Calculated properties

Y2GaAlN4 (space group Pmm2); GGA-PBE; calculated smallest direct gap: 1.288 eV
HAlO2 (space group #205), initial structure: P213; GGA-PBE; calculated smallest direct gap: 5.165 eV
AgAuCsCl3 (space group #40), biaxially strained by +2.4% in the (001) plane; BLYP; calculated smallest direct gap: 2.030 eV
MgSO4 (space group #62); HSE06@PBE; calculated smallest direct gap: 7.837 eV
SnSSe (space group #186); HSE06; calculated smallest direct gap: 1.552 eV
orthorhombic tridymite (SiO2) (space group #20), +2.4% uniaxial strain parallel to [100]; HSE06@PBE; calculated smallest direct gap: 7.277 eV; vs expt.: unstrained SiO2 (P42/mnm): optical gap = 8.75 eV (single crystal, 290 K, optical absorption threshold)
ordered HfNCl0.5Br0.5 (space group #25); LDA (VWN); calculated smallest direct gap: 1.986 eV
AlSc2YN4 (space group #160); GGA-PBE; calculated smallest direct gap: 1.361 eV
monoclinic WMgO4, -3% biaxial strain parallel to (010), zero out-of-plane strain; HSE06@PBE; calculated smallest direct gap: 5.197 eV; vs expt.: unstrained WMgO4 (P2/c): band gap = 4.95 eV (77 K, excitation threshold of thermally stimulated luminescence)
ReVS4, two-dimensional structure, strained -1% along both in-plane axes; HSE06; calculated smallest direct gap: 1.984 eV
rhombohedral BiAlO3 (space group R3c), -2% biaxial strain in the (0001) plane; HSE06@PBE; calculated smallest direct gap: 4.026 eV
GaB3N2P2 (space group Pmm2); HSE06@PBE; calculated smallest direct gap: 2.250 eV
MgZn2O3 (space group Cm), -1.2% biaxial strain in the (100) plane; HSE06@PBE; calculated smallest direct gap: 3.391 eV; vs expt.: MgZn2O3 (alloy, P63mc): band gap = 3.99 eV (film, optical transmission)
LiBF4 (space group P-43m); GGA-PBEsol; calculated smallest direct gap: 9.098 eV
ordered MoS1.5Se0.5 (space group #156), [11-20]–[0001] shear strain: +2.4%; LDA; calculated smallest direct gap: 1.407 eV
Cd6S2SeTe3 (space group #8); LDA; calculated smallest direct gap: 0.393 eV